Calculated properties

VNbO5 (P1), neutral vanadium interstitial, 28-atom cell by DFT (PBE) -> largest shift of a host atom 0.532 Å
AlGa2Sb3 (11-20) surface (P3m1), 8.8 Å film by DFT (PBE) -> calculated band gap 0.73 eV
IrRu (P-6m2) by DFT-LDA -> lattice constant a 2.697 Å, lattice constant c 4.277 Å
Hg2Y2Cs2SeS5 (Amm2) by vdW-DF-cx -> hole mass (harmonic mean over directions) 0.579 m_e, energy of mixing from CsYHgSe3 and CsYHgS3 in the Cmcm structure 7.323 meV/atom
BiSbAs2O8 (Pm), substitutional Si on the As site (Si_As) (site 2 of 2), 1 in 6 by rVV10 -> calculated widest gap near the Fermi level 2.834 eV, calculated gap between filled and empty levels 0.000 eV
CaBa2B2O6 (100) surface (C2/m), 4.2 Å film by PBE+D3(BJ) -> electron affinity 0.67 eV
rock-salt scandium(III) nitride (001) surface (Fm-3m), 13.5 Å film by HSE06 hybrid DFT -> electron affinity 3.17 eV
germanium(II) telluride, neutral Te antisite on the Ge site (Te_Ge) in a sheet, 36-atom cell by DFT (PBEsol) -> ionization potential 4.22 eV
Mo2S2SeTe (Pm), sheet, 2 layers by SevenNet-0+D3(BJ) (machine-learned potential) -> cleavage energy 0.51 J/m²
Al2Ni (001) surface (Immm), 16.0 Å film by DFT-LDA -> density of states within about 0.2 eV of the Fermi level 0.475 states/eV per atom
AlSc2Li3As3I3 (10-10) surface (P31m), 6.0 Å film by DFT (PBE) -> calculated band gap 0.73 eV
HfZr2TiO8 (C222), V substituting for Zr, 25% V by r2SCAN+rVV10 -> net spin moment of the cell 1 μB, largest spin moment on one atom 0.751 μB
VTiHf2O8 (Pm), substitutional F on the O site (F_O) (site 3 of 8), 1 in 16 by DFT (PBEsol) -> substitution energy 0.21 eV
SnNbSe2Te2 (P2/m), isolated sheet, 1 layer by rev-vdW-DF2 -> density of states within about 0.2 eV of the Fermi level 0.397 states/eV per atom
CuNi2Ir (Pmmm) by DFT (PBE) -> lowest optical phonon at the zone centre (negative if imaginary) 109.8 cm⁻¹
Al2AsSb (R3m), (11-20) surface, 10.6 Å film by DFT (PBEsol) -> ionization potential 4.89 eV
iron monoaluminide, (110) surface slab, about 8 Å thick, with Ti for the outermost Al by DFT (PBE) -> spin polarisation near the Fermi level -29.56 %, largest spin moment on one atom 1.493 μB
SnSiO4 (110) surface (I4_1/amd), 4.6 Å film by HSE06@PBE -> calculated smallest direct gap 3.237 eV
Co2CaAs2 (I4/mmm) by DFT (PBEsol) -> density of states within about 0.2 eV of the Fermi level 0.571 states/eV per atom, spin polarisation near the Fermi level 23.74 %, largest spin moment on one atom 0.602 μB [measured: ordered moment = 0.37 μB (for Co, 10 K, saturation magnetisation)]
LaCuOSe (P4/nmm) by HSE06 hybrid DFT -> calculated smallest direct gap 2.769 eV [measured: band gap = 2.8 eV (direct)]
AlGa5Ru6 (Pmmm), neutral Al antisite on the Ga site (Al_Ga) (site 1 of 3), 24-atom cell, from the pure elements by DFT (PBE) -> formation energy -0.76 eV
SbNi2AlO6 (R3), substitutional Zn on the Al site (Zn_Al), 1 in 4 by DFT (PBE) -> lattice constant a 5.110 Å, lattice constant c 13.74 Å, mean distance from the doped site to its 6 nearest neighbours 2.113 Å, change in volume per atom 1.131 %
Na2PdC2 (P-3m1), Ag substituting for Pd, 1 in 6 by DFT (PBEsol) -> calculated widest gap near the Fermi level 0.634 eV, calculated gap between filled and empty levels 0.000 eV [measured: undoped Na2PdC2 (P-3m1): smallest direct gap = 2.09 eV (powder, diffuse reflectance)]
TaCu3Se2S2 (Cmm2) by r2SCAN meta-GGA -> density 5.667 g/cm³, mean distance to the nearest neighbour 2.351 Å, lattice constant a 7.772 Å, lattice constant b 8.024 Å, lattice constant c 5.579 Å, mean distance from S to its 4 nearest neighbours 2.329 Å